Computed values

We ran DFT-PBEsol on the cuprite-type silver(I) oxide(1 1 1) surface (5.4 Å thick film) and found that its specific surface energy is 0.62 J m-2.
When the (001) surface of RuPd2NiGe2 (P-4m2) (6.4 Å film) is calculated with DFT (LDA) (remark: doubtful: it includes the strain energy of another functional's geometry), the specific surface energy is 1.51 J m-2.
We ran DFT-PBEsol on the hexagonal ordered KCd0.5Zn0.5Bi(11-20) surface (P-6m2, hexagonal) (4.8 Å thick film) and found that its specific surface energy is 0.38 J m-2.
We ran DFT-PBE on a (010) slab of TaMo (≈14-Å-thick layer, film plane {110} in the underlying cubic frame, outermost Ta exchanged for W) and found that its density of states N(E) averaged over approximately EF ± 0.2 eV is 0.660 states/eV per atom.
We ran HSE06@PBE on the trigonal AlBN2(11-20) surface (P3m1, trigonal) (7.1 Å thick film) and found that its EA is 2.16 eV.
We ran AM05 on the (001) surface of CoPt (Pmma) (18.2 Å film) (remark: doubtful: it includes the strain energy of another functional's geometry) and found that its specific surface energy is 2.31 J m-2.
We ran PET-OMat-S (machine-learned potential) on tetragonal SrLaBi (I4/mmm, tetragonal) and found that its G_VRH is 19.77 GPa, its isotropic Young's modulus in the Voigt–Reuss–Hill (VRH) scheme is 48.70 GPa, its stiffness matrix element C11 is 48.64 GPa, its stiffness matrix element C12 is 13.29 GPa, its stiffness matrix element C13 is 21.59 GPa and its stiffness matrix element C33 is 69.38 GPa.
When the rhombohedral ScInO3(11-20) surface (R3c, rhombohedral) (10.8 Å thick film) is calculated with DFT-PBEsol, the specific surface energy is 1.42 J m-2.
When the orthorhombic ordered Ge0.5Sn0.5O2(0 1 0) surface (Cmmm, orthorhombic) (10.0 Å thick film) is calculated with DFT (LDA), the VBM depth below vacuum is 7.51 eV.
We ran DFT-PBEsol on the (11-20) face of rhombohedral copper indium oxide (CuInO2) (R3m, rhombohedral) (6.9 Å thick film) and found that its specific surface energy is 0.77 J m-2.
We ran DFT-r2SCAN on Pb at the Sb position (Pb_Sb) in rhombohedral antimony sulfide (Sb2S3) (R-3m, rhombohedral) (12.5% Pb doping, -0.5% biaxial strain in the (0001) plane) and found that its theoretical maximum bandgap in the neighbourhood of the Fermi energy is 0.403 eV and its theoretical electronic gap between occupied and empty levels is 0.000 eV. In experiments on undoped Sb2S3 (orthorhombic layered stibnite, Pnma), the band gap is 1.73 eV (single crystal, UV-visible absorption).
When a two-dimensional structure of rhombohedral antimony(III) telluride (Sb2Te3) (R-3m, rhombohedral) (number of layers: 2) is calculated with DFT-HSE06, the theoretical minimum direct band gap is 0.618 eV.
When the monoclinic ordered Hf0.5Ti0.5GeSi(1 0 0) surface (C2, monoclinic) (4.4 Å thick film) is calculated with DFT-r2SCAN, the workfunction is 4.32 eV.
When Sb at the Se position (Sb_Se) (site 3 of 5) in a sheet of Sn3SSe5 (on 1 of 15 sublattice sites) is calculated with DFT-HSE06 (remark: doubtful), the VBM depth below vacuum is 5.64 eV.
We ran DFT-r2SCAN on the monoclinic ordered BiSbS1.5Te1.5(0 1 0) surface (Cm, monoclinic) (8.3 Å thick film) (remark: doubtful: it includes the strain energy of another functional's geometry) and found that its specific surface energy is 0.19 J m-2.
We ran DFT-PBEsol on a two-dimensional structure of Ba4Zr3SnP4Cl4 (remark: doubtful: the cell and its end members may not have kept one structure) and found that its ΔE_mix vs. isostructural 2D BaSnPCl and 2D BaZrPCl is 33.29 meV/atom.
We ran rev-vdW-DF2 on a two-dimensional structure of rhombohedral chromium(III) bromide (CrBr3) (R-3, rhombohedral) (layer number N = 1) and found that its VBM depth below vacuum is 6.38 eV.
When a (001) slab of tantalum disilicide (TaSi2) (thickness ≈ 8 Å) is calculated with PBE+SOC, the workfunction is 4.14 eV.
We ran SevenNet-l3i5 (machine-learned potential) on the tetragonal hafnia(1 0 0) surface (14.1 Å thick film) and found that its specific surface energy is 0.94 J m-2.
When the tetragonal Pb3SSeTe(1 0 0) surface (I4mm, tetragonal) (4.4 Å thick film) is calculated with DFT-PBEsol, the EA is 3.56 eV.
When the bcc indium(0 0 1) surface (9.5 Å thick film) is calculated with DFT-PBE, the nearest-neighbor distance averaged over all atoms is 3.235 Å, the slab thickness d between the centres of the outermost atoms is 7.198 Å and the shortest interatomic distance is 3.218 Å.
We ran DFT-PBEsol on HfTa2Mo2WC6 (Pm) and found that its Mo–neighbour distance averaged over the 6 closest atoms is 2.204 Å and its W–neighbour distance averaged over the 6 closest atoms is 2.192 Å.
When SrCaHfZrO6 (I-4) is calculated with MACE-MPA-0 (machine-learned potential), the max. Γ phonon freq. (computed cell) is 785.6 1/cm.
We ran WC on trigonal ordered In0.5Ga0.5N (P3m1, trigonal) and found that its theoretical minimum direct band gap is 0.372 eV. Experiment gives In0.5Ga0.5N (alloy, wurtzite, P63mc) a band gap of 1.75 eV (film, 295 K, optical absorption).
When a two-dimensional structure of monoclinic VSn2S2Se4 (C2/m, monoclinic) (number of layers: 2) is calculated with PBE+D3(BJ) (remark: doubtful: the cells may differ in a second way, such as a distortion that only some of them made, so their differences needn't come from the stated change), the nearest-neighbor distance averaged over all atoms is 2.536 Å.
We ran DFT (LDA) on the B1 cadmium(II) oxide(0 0 1) surface (11.6 Å thick film) and found that its nearest-neighbor distance averaged over all atoms is 2.323 Å, its slab thickness d between the centres of the outermost atoms is 9.317 Å and its shortest interatomic distance is 2.317 Å.
We ran DFT-r2SCAN on the (11-20) surface of Nb3VN4 (P-6m2) (7.3 Å film) and found that its workfunction is 3.94 eV.
When As at the Pb position (As_Pb) in tetragonal In4Sn3Pb (I-42m, tetragonal) (on 1 of 4 sublattice sites) is calculated with DFT-PBEsol, the ΔE_sub is -0.25 eV.
We ran r2SCAN+rVV10 on the tetragonal YRu2Si2(1 0 0) surface (I4/mmm, tetragonal) (8.3 Å thick film) (remark: doubtful: it includes the strain energy of another functional's geometry) and found that its specific surface energy is 2.64 J m-2.
When monoclinic InGaAlN3 (Cm, monoclinic) is calculated with DFT-PBEsol, the hole eff. mass (directional harmonic avg.) is 0.437 m₀, the G_VRH is 85.82 GPa and the isotropic Young's modulus in the Voigt–Reuss–Hill (VRH) scheme is 220.6 GPa.
We ran DFT-PBE on Ge at the Ga position (Ge_Ga) in orthorhombic copper gallium disulfide (CuGaS2) (Pmn21, orthorhombic) (12.5% Ge substitution) (remark: doubtful) and found that its density of states N(E) averaged over approximately EF ± 0.4 eV is 0.145 states/eV per atom.
We ran PBE+D3(BJ) on Hf3ZrS5Se3 (Pm) and found that its ΔEf is -1.56 eV per atom.